[PBEsol+SOC] FeNi2ZnN (space group P4/mmm): magnetic moment = 0.35 μB per atom
[r²SCAN+SOC] Ca2Co3Au (space group R-3m): magnetic moment = 0.66 μB per atom
[HSE] CoPd3 (space group P4/mmm), (001) biaxial strain, ε_∥ = +2%, ε_⊥ = 0: magnetic moment = 0.82 μB per atom; vs measured: unstrained CoPd3 (alloy, Fm-3m): saturation moment per atom 0.85 μB (magnetic induction)
[GGA-PBEsol] CuRuCo4Ni4 (space group P2/m): magnetic moment = 0.91 μB per atom
[rVV10] VWSe2Te2 (space group P-6m2): magnetic moment = 0.16 μB per atom
[TASK] BaNiZnF6 (space group P312): magnetic moment = 0.22 μB per atom
[HSE] L10 MnPd (space group P4/mmm), uniaxial [110] strain of -2.25%, laterally clamped: magnetic moment = 0.00 μB per atom
[LDA] CoRh7 (space group Fm-3m) (remark: not the ground state): magnetic moment = 0.00 μB per atom
[r²SCAN] spinel MnV2O4 (remark: not the ground state): magnetic moment = 1.29 μB per atom; vs measured: saturation moment per atom 0.293 μB (spinel, 4 K)
[r²SCAN] Cs2RuBr5Cl (space group I4mm): magnetic moment = 0.22 μB per atom
[HSE] tau-MnAl (space group P4/mmm): magnetic moment = 1.83 μB per atom
[HSE] TiAg (space group Pmma): magnetic moment = 0.75 μB per atom
[r²SCAN] Co4SiGe (space group P4/mmm) (remark: doubtful): magnetic moment = 0.46 μB per atom
[PBEsol+SOC] Pt2NiGa (space group P4/mmm), +6.75% shear strain between [001] and [100]: magnetic moment = 0.01 μB per atom
[vdW-DF] Co3Cu (space group P4/mmm): magnetic moment = 1.20 μB per atom
[rVV10] HFeO2 (space group P1): magnetic moment = 0.00 μB per atom
[PBEsol+SOC] VFeB2 (space group Amm2), at 10 GPa: magnetic moment = 0.42 μB per atom
[LDA] Co2Ni3Ag (space group P4/mmm), -1.5% biaxial strain parallel to (001): magnetic moment = 0.91 μB per atom
[GGA-PBEsol] NiGaO3 (space group P63/mmc), -1% biaxial strain parallel to (11-20): magnetic moment = 0.20 μB per atom
[HSE12s] Fe2Ni2Ga (space group R-3m), in the Fe2Ni2Al lattice: magnetic moment = 1.68 μB per atom
[optB88-vdW+SOC] La2InFeO6 (space group R-3), in the La2GaFeO6 lattice: magnetic moment = 0.10 μB per atom
[BLYP] Mn4HgSTe4 (space group R3m) (remark: not the ground state): magnetic moment = 1.98 μB per atom
[r²SCAN] Fe4Ir (space group I4/m), +1% strain applied along the [110] axis: magnetic moment = 2.41 μB per atom
[PBEsol+SOC] MoCu2Ni (space group P4/mmm), on the lattice of MoRu2Ni: magnetic moment = 0.67 μB per atom
[PBEsol+SOC] CrTiCoSi (space group F-43m): magnetic moment = 0.25 μB per atom
[HSE] MnNiCu2 (space group I4/mmm): magnetic moment = 1.23 μB per atom
[HSE] Sc2NbVSi2 (space group P-4m2) (remark: doubtful): magnetic moment = 0.28 μB per atom
[SOGGA] Ca4MnFeN4 (space group Cm) (remark: not the ground state): magnetic moment = 0.29 μB per atom
[GGA-PBEsol] Ru2CoPtNi2Al6 (space group I4mm): magnetic moment = 0.03 μB per atom
[r²SCAN] Ti2PdAg (space group Fm-3m): magnetic moment = 0.63 μB per atom
[PBEsol+SOC] WVS3Se (space group P3m1), +1% biaxial strain parallel to (0001): magnetic moment = 0.12 μB per atom
[rSCAN] Co3PdC (space group Pm-3m): magnetic moment = 1.11 μB per atom